[DFT (PBEsol)] Ba2AuP [Fm-3m], (110) surface, 16.5 Å film: IP = 2.93 eV
[r2SCAN meta-GGA] tetragonal Cu2La [I41/amd, no. 141]: cell volume per atom = 20.9 Å^3/atom [measured: Cu2La (P6/mmm): volume = 20.76 Å³/atom (diffraction)]
[HSE06 hybrid DFT] monoclinic NiFe5 (010) [C2/m, no. 12], 14.6 Å film (remark: not the ground state): magnetization M = 2.55 μB/atom
[r2SCAN meta-GGA] tetragonal GaCo4Sc5 (101) [P4/mmm, no. 123], 9.2 Å film: density of states N(E) averaged over approximately EF ± 0.2 eV = 0.514 states/eV per atom, largest local magnetic moment (spin contribution) = 1.386 μB
[MGGAC] tetragonal Ti2LaBa2O7 [I4/mmm, no. 139]: density of states N(E) averaged over approximately EF ± 0.4 eV = 0.301 states/eV per atom
[MGGAC] tetragonal MgC2 (110) [P42/mnm, no. 136], 5.5 Å film: calculated Eg = 3.87 eV
[DFT (PBEsol)] tetragonal Au4LaBa [I-4m2, no. 119]: density of states N(E) averaged over approximately EF ± 0.2 eV = 0.542 states/eV per atom, C11 = 78.35 GPa, C12 = 64.39 GPa, C13 = 64.83 GPa, C33 = 129.1 GPa, C44 = -5.29 GPa
[DFT (PBEsol)] Ga5Al3N5P3 [P3m1], In substituting for Ga (site 4 of 5), 1 in 15: density of states N(E) averaged over approximately EF ± 0.4 eV = 0.083 states/eV per atom